Simulation summary

* Al2InPSb2 (Imm2): mTASK electron effective mass 0.22 m_e
* Ti2SiGe (P21/c), superlattice, 2/2 stacking: r²SCAN volume 15 Å³/atom
* Sn2Zn3Co2Mg (P3m1): TM density of states within about 0.4 eV of the Fermi level 0.494 states/eV per atom
* Ru2Ge (Pnma): GGA-PBEsol transverse speed of sound in a polycrystal 3.007 km/s, elastic Debye temperature 420.7 K
* TaSe2 (R-3m): r2SCAN-L calculated band gap 0.0 eV [experiment: TaSe2 (P63/mmc): band gap 0 eV (a metal, no gap)]
* Nb3S (Pm-3n): GGA-PBEsol formation energy -0.3 eV/atom
* GaTi2O (P63/mmc): GGA-PBEsol density of states within about 0.4 eV of the Fermi level 0.601 states/eV per atom
* Ta2LiNaO6 (R3), superlattice, 1/1 stacking: GGA-PBEsol mean electronic relative permittivity 5.021, long-wavelength refractive index (mean over directions) 2.241, birefringence (extraordinary less ordinary index) 0.003
* CdNb2Zr (P42/mmc): GGA-PBEsol density of states within about 0.4 eV of the Fermi level 1.175 states/eV per atom, shear modulus (Hill average) 36.33 GPa, Young's modulus (Hill average) 100.5 GPa, elastic constant C11 259.3 GPa, elastic constant C12 102.8 GPa, elastic constant C13 81.91 GPa
* TaZrSiGe3 (Pmm2), superlattice, 1/1 stacking: HSE volume 17 Å³/atom
* GaInAg2O4 (P2/c), superlattice, 2/2 stacking: HSE electron effective mass 0.33 m_e
* Ni2Co2Fe (P4/m), superlattice, 1/1 stacking: TASK calculated band gap 0.0 eV
* HfTiPd2Ni2Al2 (P-4m2), 1 + 1 superlattice: r2SCAN+rVV10 (remark: doubtful: it includes the strain energy of another functional's geometry) formation energy -0.7 eV/atom
* YCu3AsP (P-3m1), 2 + 2 superlattice: PET-MAD-S 1.6 (machine-learned potential) elastic constant C11 189.7 GPa, elastic constant C12 86.13 GPa, elastic constant C13 63.65 GPa, elastic constant C33 147.0 GPa, elastic constant C44 19.77 GPa
* PdTa2 (P4/nmm): GGA-PBEsol reflectance at 589 nm 58.29 %, extinction coefficient at 589 nm 3.661, refractive index at 193 nm 1.322
* AlNi2 (I4/mcm): vdW-DF-C09 density of states within about 0.4 eV of the Fermi level 0.752 states/eV per atom
* Ni2LuSb (P63/mmc): PET-OMat-S (machine-learned potential) bulk modulus 116 GPa
* Ag3Pt (Pm-3m): AM05 (remark: doubtful: it includes the strain energy of another functional's geometry) formation energy 0.0 eV/atom
* NaAgCdSe2 (P3m1): GGA-PBEsol bulk modulus 34 GPa
* B19 PdTi (Pmma): MACE-MPA-0 (machine-learned potential) volume 16 Å³/atom [experiment: PdTi (Pm-3m): volume 16.08 Å³/atom (diffraction)]
* indium bismuthide (InBi) (P21/m), superlattice, 2/2 stacking: r²SCAN (remark: doubtful) density of states within about 0.4 eV of the Fermi level 0.308 states/eV per atom
* GaAlNi4Si2Ge4 (P1), superlattice, 2/2 stacking: r²SCAN density 6.756 g/cm³, mean distance to the nearest neighbour 2.413 Å, lattice constant a 5.610 Å, lattice constant b 5.996 Å, lattice constant c 11.21 Å, mean distance from Al to its 10 nearest neighbours 2.636 Å
* SnZnAsP (I212121), superlattice, 1/1 stacking: GGA-PBEsol hole mass (harmonic mean over directions) 0.071 m_e
* AgCO3 (R-3c): HSE calculated band gap 0.0 eV
* PtMnSe2S2 (Cm), superlattice, 1/1 stacking: DFT-LDA (remark: doubtful: it relaxed to a cell whose proportions differ from the given one's by over 8%) largest spin moment on one atom 2.347 μB
* Zn2Ru3Cr (P4/mmm): MACE-MPA-0 (machine-learned potential) elastic constant C44 123.8 GPa, highest zone-centre vibration of the computed cell 221.0 cm⁻¹, Poisson's ratio (Hill average) 0.310, longitudinal speed of sound in a polycrystal 5.497 km/s, transverse speed of sound in a polycrystal 2.882 km/s, elastic Debye temperature 403.3 K
* Al3CuTi2 (P-6m2): HSE density of states within about 0.4 eV of the Fermi level 0.269 states/eV per atom
* Al2Ti2N (R-3m): DFT-LDA calculated band gap 0.0 eV
* MoNbN (P4/nmm): OFR2 density of states within about 0.4 eV of the Fermi level 0.317 states/eV per atom
* Ga2ZnLaGe (I4mm): GGA-PBEsol formation energy -0.5 eV/atom
* indium nitride (InN) (P42/mnm): evGW@r2SCAN median energy of the optical transitions 4.073 eV
* CrVN (P31m), superlattice, 1/1 stacking: HSE calculated band gap 0.0 eV